Calculated properties

r2SCAN gives cubic NbO (Pm$\bar{3}$m) a lattice parameter along the a axis of 4.217 angstrom, a crystallographic density D$_{x}$ of 7.233 g/cm3, a mean distance to the closest neighbouring atom of 2.109 angstrom, a minimum first-shell coordination distance d$_{min}$ of O of 2.109 angstrom and a d$_{max}$ from O to its first coordination shell of 2.109 angstrom. As measured, it has a = 4.21 Å (X-ray diffraction) and a density of 7.3 g/cm³ (cubic, theoretical density). SevenNet-0 (machine-learned potential) predicts that Hf3Ta2C3N2 (I4/mmm) has a Hill shear modulus of 125.5 GPa, a VRH Young's modulus of 327.7 GPa, an elastic stiffness coefficient c$_{11}$ of 448.2 GPa, an elastic stiffness coefficient c$_{12}$ of 257.0 GPa, an elastic stiffness coefficient c$_{13}$ of 149.0 GPa and an elastic stiffness coefficient c$_{33}$ of 528.2 GPa. r2SCAN+D3(BJ) predicts that orthorhombic Li$_{2}$RbCsBr$_{4}$ (Imm2) (under +3.6% shear between [100] and [010]) has an electron effective mass m* of 0.39 mₑ. BEEF-vdW predicts that orthorhombic PbGe$_{10}$C$_{3}$ (Imm2) (remark: doubtful) has a density of states within about 0.4 eV of the Fermi energy of 0.248 states/eV per atom. SCAN0 gives trigonal RuSrTeO$_{6}$ (P$\bar{3}$1m) (remark: doubtful) a calculated energy gap of 0.7 eV. BEEF-vdW gives orthorhombic TiCs$_{2}$Br$_{4}$I$_{2}$ (Immm) a mean atomic volume of 42 Å³/atom. PBEsol predicts that Y6O3N2 (C2/m) has a mean atomic volume of 15 Å³/atom. r2SCAN predicts that monoclinic ZnHgCd$_{2}$Te$_{4}$ (Cm) (under +3% shear between [001] and [010]) has an electron effective mass m* of 0.06 mₑ. WC gives orthorhombic YCa$_{3}$ (Cmmm) a density of states within about 0.2 eV of the Fermi energy of 1.812 states/eV per atom and an average Fermi velocity of 1.439 10⁵ m/s. HSE06 predicts that orthorhombic CuScO$_{3}$ (Pbcm) has an energy at which optical absorption first reaches 10 per micrometre of 2.913 eV, a power reflection coefficient at 589 nm of 23.34 %, a refractive index at a wavelength of 589 nm of 2.869, an imaginary refractive index (589 nm) of 0.000, a refractive index at a wavelength of 193 nm of 2.177 and an imaginary refractive index (193 nm) of 0.630. PET-OMat-S (machine-learned potential) predicts that MnRu3Ga4 (P4/mmm) (on the lattice of MnFe3Ga4) has an elastic stiffness coefficient c$_{44}$ of 137.4 GPa, a ν$_{VRH}$ of 0.334, a longitudinal sound velocity v$_{l}$ (polycrystalline) of 6.247 km s⁻¹, a polycrystalline shear wave velocity of 3.117 km s⁻¹ and a Debye temperature from elastic constants of 449.5 K. PBEsol gives hexagonal ordered Zr$_{0.75}$Ti$_{0.25}$Sb (P$\bar{6}$m2) (P$\bar{6}$m2 configuration, 50% heteroatomic pairs) a formation enthalpy of -0.6 eV/atom. r2SCAN predicts that orthorhombic PbCsI$_{3}$ (Cmcm) (+1.6% equibiaxial strain in (001)) has a calculated lowest direct bandgap of 2.765 eV. PET-OMat-S (machine-learned potential) gives Fe2CoPt (I4/mmm) an elastic stiffness coefficient c$_{44}$ of 94.45 GPa, a ν$_{VRH}$ of 0.312, a longitudinal sound velocity v$_{l}$ (polycrystalline) of 4.154 km s⁻¹, a polycrystalline shear wave velocity of 2.172 km s⁻¹ and a Debye temperature from elastic constants of 310.3 K. rev-vdW-DF2 predicts that rhombohedral ordered Sn$_{2.5}$Si$_{0.5}$C$_{2}$ (R3m) has a formation enthalpy of 0.6 eV/atom. rev-vdW-DF2 gives Ti3SSe2Te3 (P3m1) a mean atomic volume of 24 Å³/atom. r2SCAN predicts that triclinic Hg$_{4}$Mg$_{2}$Se$_{5}$S (P1) has a mean atomic volume of 28 Å³/atom. LDA predicts that orthorhombic Al$_{3}$N$_{2}$As (Cmc2$_{1}$) (+0.75% equibiaxial strain in (001)) has an electron effective mass m* of 0.34 mₑ. HISS gives hexagonal SnFe$_{3}$ (P6$_{3}$/mmc) (uniaxial [1$\bar{1}$00] strain of -0.5%) (remark: doubtful: the cells may be in different spin or electronic states, so their differences needn't come from the stated change) a magnetic moment of 2.1 μB per atom. Measurements on SnFe3 (P63/mmc) find a net moment of 1.7 μB/atom (at 2 K, by SQUID magnetometry, on a single crystal). HSE06 predicts that La2S2HF (Ama2) has a calculated energy gap of 3.2 eV. r2SCAN gives V2CrMn (P4/mmm) a Debye temperature from elastic constants of 558.7 K. TM gives cubic AlCo$_{2}$W (Fm$\bar{3}$m) a density of states within about 0.2 eV of the Fermi energy of 0.573 states/eV per atom, an average Fermi velocity of 3.296 10⁵ m/s, a DOS spin polarization near E$_{F}$ of 58.08 % and a largest local magnetic moment (spin contribution) of 1.257 μB. rev-vdW-DF2 gives rhombohedral NbZrHfSe$_{6}$ (R3) a power reflection coefficient at 589 nm of 32.28 %, a refractive index at a wavelength of 589 nm of 2.139, an imaginary refractive index (589 nm) of 1.668, a refractive index at a wavelength of 193 nm of 1.756 and an imaginary refractive index (193 nm) of 2.041. HISS predicts that orthorhombic Bi$_{2}$PdBa (Cmcm) (remark: without LO-TO splitting) has a highest Γ-point phonon frequency of 140 1/cm.